Computed values

Experimentally, Cd (P63/mmc) has a Debye temperature of 172 K (calorimetric, specific heat).
Q: What does PBE0 give for hcp Cd?
A: The Debye temperature is 232 K.

In the lab, CaB6 (Pm-3m) shows a band gap of 1.0 eV.
Q: What does rVV10 give for CaB6 (Pm-3m)?
A: The calculated band gap is 0.00 eV.

Experimentally, Sb5O7I (P21/c) has a volume of 19.20 Å³/atom (diffraction).
Q: What does optB88-vdW give for Sb5O7I (P21/c)?
A: The volume is 19.5 Å³/atom.

In the lab, Li2CO3 (C2/c) shows a volume of 9.74 Å³/atom (diffraction).
Task: estimate the DFT (PBEsol) result for zabuyelite (Li2CO3) (C2/c).
Answer: volume 9.7 Å³/atom

When Ba2YCu4O8 (Cmmm) is measured, the volume is 13.47 Å³/atom (diffraction).
Task: estimate the revPBE+D3 result for YBCO-124 (Ba2YCu4O8).
Answer: volume 13.5 Å³/atom

Measurements on Rb2CuCl4 (Cmce) find a = 15.54 Å (295 K, neutron powder diffraction, on the paper's own axes).
Q: What does optB88-vdW give for Rb2CuCl4 (Cmce)?
A: The lattice constant a is 15.714 Å, the lattice constant b is 7.070 Å and the lattice constant c is 7.071 Å.

Measurements on YB4 (P4/mbm) find a formation enthalpy of -261.7 kJ/mol (UB4 type, 298 K, reaction calorimetry with Pt).
Q: What does PET-OMATPES (a learned potential that was trained on r2SCAN), at its own relaxed structure and not DFT's give for YB4 (P4/mbm)?
A: The formation energy is -0.67 eV/atom.

In the lab, Pd2Ge (P-62m) shows a = 6.712, c = 3.408 Å (Fe2P type).
Q: What does LAK give for hexagonal Pd2Ge (P-62m)?
A: The lattice constant a is 6.795 Å and the lattice constant c is 3.601 Å.